delafossite cuprous chromite by r²SCAN => spin moment of Cr 2.41 μB; vs measured: ordered moment = 2.8 μB (single crystal, for Cr, 5 K, neutron diffraction)
potassium peroxide (K₂O₂) (Cmce) by HSEsol => lattice constant a 6.623 Å, lattice constant b 6.883 Å, lattice constant c 6.395 Å; vs measured: a = 6.736, b = 7.001, c = 6.479 Å (diffraction, on the paper's own axes)
hexagonal perovskite Ta₄Ba₅O₁₅ by PBE+D3 (remark: of the electrons alone, at long wavelengths) => refractive index 2.18, birefringence 0.116
LiNaHSiB₃O₈ (P2₁/c) by MS2 => calculated least direct gap 5.74 eV
bismuth tellurochloride (BiTeCl) (P6₃mc) by r2SCAN+rVV10 => formation energy -0.72 eV per atom; vs measured: formation enthalpy = -165.2 kJ/mol, or -0.5709 eV/atom (298 K, from decomposition vapour pressure data)
wurtzite-derived zinc silicon nitride by B3LYP => calculated band gap 5.07 eV
eitelite Na₂MgC₂O₆ by vdW-DF-cx => isotropic shear modulus 37.6 GPa, isotropic Young's modulus 95.4 GPa, isotropic Poisson's ratio 0.268, elastic constant C11 172 GPa, elastic constant C12 44.9 GPa, elastic constant C13 29.2 GPa
Cr₅B₃ (I4/mcm) by vdW-DF3-opt2 => spin moment of Cr 0.00 μB
manganese orthosilicate (Mn₂SiO₄) (Pnma) by AM05 => bulk modulus 120 GPa; vs measured: bulk modulus = 128 GPa (300 K, isothermal, isotropic average)
AgPdI₃O₉ (P-1), at the r²SCAN equilibrium geometry by mBJ => calculated band gap 2.13 eV
Mn₂BaP₂ (I4/mmm) by B3LYP (remark: in its own antiferromagnetic order) => magnetic moment 0.00 μB per atom
cubic BaF2 (Fm-3m) by HSEsol => lattice constant a 6.127 Å; vs measured: a = 6.19 Å
rhombohedral S (R-3) by r2SCAN+rVV10 => lattice constant a 10.724 Å, lattice constant c 4.176 Å; vs measured: a = 10.818, c = 4.28 Å
Nowotny–Juza CdLiP by BEEF-vdW => lattice constant a 6.155 Å; vs measured: a = 6.087 Å (experimental value quoted from Pearson's Handbook)
monazite-type strontium chromate, at the r²SCAN equilibrium geometry by PBE0 => calculated band gap 5.05 eV; vs measured: band gap = 2.44 eV (powder, UV-visible diffuse reflectance)
scheelite-type CaMoO4 (I41/a) by r²SCAN => volume 12.9 Å³ per atom; vs measured: volume = 12.99 Å³/atom (298 K, diffraction)